DFT results

Al3Nb2Pt (space group #65)
functional: HSE06
ΔHf: -0.7 eV atom⁻¹

AuPdPtTi (space group #119)
functional: r2SCAN
ΔHf: -0.7 eV atom⁻¹

MgOSr3 (space group #221)
functional: r2SCAN
ΔHf: -1.2 eV atom⁻¹

Li2AgF3 (space group Immm)
functional: RPA@r2SCAN
ΔHf: -2.4 eV atom⁻¹

LaBi2 (space group Pnma)
functional: r2SCAN
remark: doubtful: it includes the strain energy of another functional's geometry
ΔHf: -0.8 eV atom⁻¹

GaTi2 (space group #63)
functional: r2SCAN+SOC
ΔHf: -0.4 eV atom⁻¹
observed: GaTi2 (P63/mmc): formation enthalpy -117 kJ/mol (give or take 0.015, by high-temperature direct synthesis calorimetry)

ScSi (space group #62)
functional: r2SCAN
ΔHf: -0.9 eV atom⁻¹

AgSTl (space group #187)
functional: N12
ΔHf: -0.1 eV atom⁻¹
observed: AgSTl (phase not stated): formation enthalpy -72.9 kJ/mol (298 K, EMF)

HfGaSi (space group Imma)
functional: PET-OMat-S (machine-learned potential)
ΔHf: -0.2 eV atom⁻¹

MgO3Zn2 (space group #71)
functional: vdW-DF-cx
remark: doubtful: it includes the strain energy of another functional's geometry
ΔHf: -1.9 eV atom⁻¹

BaSr3Zn2 (space group #99)
functional: r2SCAN+SOC
ΔHf: -0.1 eV atom⁻¹

Ag3Sb11 (space group #8)
functional: AM05
ΔHf: 0.2 eV atom⁻¹